Computed values

At the DFT-PBEsol level, CrB₄ (Immm, No. 71) (+2% biaxial strain parallel to (010)) shows a volume of 7.5 Å³/atom. Experimentally, unstrained CrB4 (Immm) has a volume of 7.45 Å³/atom (diffraction). At the MACE-MPA-0 (machine-learned potential) level, TaNb₄VN₆ (P4/mmm, No. 123) (at 10 GPa) shows a volume of 10.4 Å³/atom. According to DFT-PBEsol, RuCoNiSi₆ (I4mm, No. 107) has a volume of 13.4 Å³/atom. According to DFT-PBE, Pt₂Ge (P6₃/mmc, No. 194) has a volume of 16.0 Å³/atom.